Calculated properties

| crystal | symmetry | method | result | expt. |
|---|---|---|---|---|
| CeOs4P12 | Im-3 | DFT-r2SCAN | shear modulus 131 GPa; Young's modulus 319 GPa; Poisson ratio 0.22; density 7.98 g/cm³; hydrostatic bulk modulus 188 GPa; universal anisotropy index 0.00 | bulk modulus = 150 GPa (filled skutterudite, LaFe4P12 type, x-ray diffraction) |
| Ni3Pd | P63/mmc | DFT-r2SCAN | magnetisation 0.64 T; spin polarisation at Fermi level -80 % | Ni0.75Pd0.25 (alloy, Fm-3m): saturation moment per atom = 0.59 μB |